DFT results

Task: estimate the HSE06+D3 result for KBOC (space group R3m).
Answer: theoretical electronic band gap 7.0 eV

Task: estimate the hybrid DFT (HSE06) result for ZnB12O14(OH)10 (space group P21/c).
Answer: theoretical electronic band gap 7.9 eV

Task: estimate the rev-vdW-DF2 result for beta-trigermanium tetranitride.
Answer: atomic volume 13 Å^3/atom

Task: estimate the LAK result for Cs2CrO4 (space group Pnma).
Answer: lattice parameter along the a axis 8.423 angstrom, lattice parameter b 6.298 angstrom and unit-cell parameter c 11.239 angstrom
As measured, it has a = 8.363, b = 6.226, c = 11.135 Å (diffraction, on the paper's own axes).

Task: estimate the DFT (PBEsol) result for TlTaS3 (space group Pnma).
Answer: ΔE_f -0.8 eV atom⁻¹

Q: What does r²SCAN+rVV10 give for monoclinic zirconium(IV) oxide?
A: The ΔE_f is -3.8 eV atom⁻¹.
Measurements on ZrO2 (P21/c) find a formation enthalpy of -1097.5 kJ/mol (baddeleyite, 298.15 K).

Q: What does B3LYP give for RuIn3 (space group P42/mnm) (on the r2SCAN structure)?
A: The theoretical electronic band gap is 1.0 eV.

Q: What does DFT (LDA) give for CePO4 (space group P21/c)?
A: The magnetic moment per atom is 0.2 μB per atom.

Q: What does r²SCAN+D3 give for dimercury sulfate (space group P2/c)?
A: The ΔE_f is -1.1 eV atom⁻¹.
Measurements on Hg2SO4 (P2/c) find a formation enthalpy of -741.99 kJ/mol (298 K).

Q: What does QSGW with the vertex give for monoclinic gallium sesquiselenide (r²SCAN-relaxed geometry)?
A: The theoretical direct band gap is 2.63 eV.
When it is measured, the band gap is 1.98 eV (β, 300 K, electrical).

Q: What does BLYP give for potassium iodide (space group Fm-3m)?
A: The elastic stiffness coefficient c33 is 19.6 GPa, the elastic stiffness coefficient c44 is 4.1 GPa and the elastic stiffness coefficient c66 is 4.1 GPa.
Experimentally, it has a C44 of 3.7 GPa (295 K).

Task: estimate the PBE+D3 result for CdO (space group Fm-3m).
Answer: atomic volume 13 Å^3/atom
In the lab, CdO (Fm-3m) shows a volume of 12.94 Å³/atom (diffraction).

Task: estimate the DFT (r2SCAN) result for terbium(III) phosphate (space group I41/amd).
Answer: aggregate shear modulus 63.8 GPa, isotropic Young's modulus 168 GPa, Poisson coefficient ν in the isotropic approximation 0.317, elastic stiffness coefficient c11 282 GPa, elastic stiffness coefficient c12 31.8 GPa and elastic stiffness coefficient c13 103 GPa

Q: What does BLYP give for gupeiite (triiron silicide)?
A: The lattice parameter along the a axis is 5.681 angstrom.
When Fe3Si (Fm-3m) is measured, a = 5.65 Å (D0_3, powder XRD).

Task: estimate the r²SCAN0 result for ZnSc2S4 thiospinel (r²SCAN-relaxed geometry).
Answer: theoretical electronic band gap 2.5 eV
In the lab, ZnSc2S4 (Fd-3m) shows a band gap of 2.1 eV (spinel).

Task: estimate the AM05 result for C15 NbCr2.
Answer: lattice parameter along the a axis 6.865 angstrom
Measurements on NbCr2 (Fd-3m) find a = 6.986 Å (MgCu2 type).